| Formula | Symmetry | Case | Method | Remark | Result | experiment |
|---|---|---|---|---|---|---|
| zirconium disilicide (ZrSi₂) | Cmcm | (001) face, 7.4-Å-thick slab | DFT (LDA) | - | density of states within about 0.2 eV of the Fermi level 0.405 states/eV per atom | - |
| BiSbTe₃ | R3m | - | HSE06+D3(BJ) | - | calculated band gap 0.32 eV | - |
| Li4Zn4As3P | P-43m | - | hybrid DFT (HSE06) | doubtful: it includes the strain energy of another functional's geometry | energy of mixing from LiZnP and LiZnAs in the F-43m structure 3.343 meV/atom | - |
| cubic BaF2 | Fm-3m | La substituting for Ba, 1 in 8 | DFT-PBEsol | doubtful | net spin moment of the cell 0.111 μB; largest spin moment on one atom 0.002 μB | - |
| LiYGa₄ | P6̄m2 | - | DFT (LDA) | - | density of states within about 0.4 eV of the Fermi level 0.138 states/eV per atom | - |
| rutile SnO2 | P42/mnm | (100) surface, 7.2 Å film | HSE06@PBE | - | calculated smallest direct gap 3.156 eV | bulk SnO2 (P42/mnm): band gap = 3.3 eV (powder, diffuse-reflectance absorption edge) |
| TaW₂Mo | Cmm2 | - | DFT-PBEsol | without LO-TO splitting | highest zone-center phonon frequency 236 cm-1 | - |
| MnFe₂Pt | Pmm2 | - | DFT-PBE | - | density of states within about 0.4 eV of the Fermi level 0.917 states/eV per atom; spin polarisation near the Fermi level -19.72 %; largest spin moment on one atom 3.335 μB | - |
| 2H-tungsten(IV) sulfide | P6₃/mmc | - | rev-vdW-DF2 | - | formation energy -0.97 eV/atom | formation enthalpy = -259.4 kJ/mol, or -0.8962 eV/atom (thermochemical tables) |
| Ga₄AlP₂As₃ | R3m | - | AM05 | doubtful: it includes the strain energy of another functional's geometry | formation energy -0.38 eV/atom | - |
| Mg₄ZnO₅ | R3̄m | neutral O vacancy (site 2 of 3), simulation box of 40 atoms | DFT-PBE | - | mean outward shift of the defect site's first shell of neighbours 0.015 Å; largest shift of a host atom 0.017 Å | - |
| C49 hafnium digermanide | - | (001) face, 3.8-Å-thick slab | DFT-PBEsol | - | density of states within about 0.2 eV of the Fermi level 0.809 states/eV per atom | - |
| HfSnS₄ | P2₁ | - | DFT-PBEsol | doubtful | static dielectric constant 26.5 | - |
| L21 FeCo₂Si | - | (110) face, 3.9-Å-thick slab | DFT-PBEsol | - | work function 4.87 eV | - |
| NiCu₂Al | P3m1 | (112̄0) face, 4.0-Å-thick slab | DFT-PBE | - | calculated band gap 0.00 eV | - |
| NiAg₃ | Pm3̄m | (111) face, 4.6-Å-thick slab | PET-OMat-S (machine-learned potential) | - | surface energy 0.91 J/m2 | - |
| GeBiSbTe₄ | R3m | neutral Te-on-Ge antisite defect, simulation box of 28 atoms | DFT (LDA) | - | calculated gap between filled and empty levels 0.000 eV | - |
| VCrO2Cl2 | - | sheet | hybrid DFT (HSE06) | - | largest spin moment on one atom 2.491 μB | - |
| cubic SrTiO3 | Pm-3m | neutral Sr vacancy, 35-atom cell | DFT-PBEsol | - | largest spin moment on one atom 0.102 μB | - |
| CdO | Fm-3m | (001) surface, 7.1 Å film | BLYP | doubtful | work function 4.75 eV | - |
| Al₃Ni₂ | R3̄m | (101̄1) face, 4.7-Å-thick slab | DFT-PBEsol | - | work function 4.37 eV | - |
| W₃MoSi₈ | Cmmm | neutral Mo-on-W antisite defect (site 1 of 2), 36-atom cell, chemical potentials of the pure elements | DFT-PBE | - | formation energy -0.47 eV | - |
| indium monoantimonide (InSb) | - | (110) face, 9.2-Å-thick slab | WC | - | calculated smallest direct gap 0.875 eV | bulk InSb (sphalerite, F-43m): band gap = 0.18 eV (at Γ) |
| Al3InP4 | P-43m | - | hybrid DFT (HSE06) | - | calculated band gap 2.45 eV | - |